PBE predicts that Ti2IrPtSi4 (Pm, monoclinic) (+3% (100) biaxial strain) has a density of states within about 0.2 eV of the Fermi level of 0.513 states/eV per atom. revTPSS predicts that Al2PAs (R3m) has a formation energy of -0.51 eV/atom. PBEsol gives TaWCN (Cm, monoclinic) (+4.5% [010] uniaxial strain, lateral dimensions fixed) a density of states at the Fermi level of 0.103 states/eV per atom, an energy relative to the unstrained cell of 41.21 meV/atom and a uniaxial stress, positive in tension of 26.54 GPa. PBE predicts that CoNi3B2 (Fmm2) has a magnetic moment of 0.15 μB/atom. MACE-MPA-0 (machine-learned potential) gives CoMnCSe (Pmn21, orthorhombic) a lowest optical phonon at the zone centre (negative if imaginary) of 84.50 cm⁻¹. HSE06 predicts that lithium bismuthate (P21/c, monoclinic) (lattice parameters set to LiNbO3 values) has a calculated band gap of 2.13 eV. Experiment gives unstrained LiBiO3 (Pccn) a band gap of 1.63 eV. r2SCAN gives Cd2TiSnO6 (R3, rhombohedral) (+2% biaxial (0001) strain at constant perpendicular cell length) an electron effective mass of 0.34 m_e. HSE06@PBE predicts that monoclinic KO3Cl has a calculated smallest direct gap of 7.201 eV. Experiment gives it a band gap of 8.0 eV (reflection and photoemission yield spectra).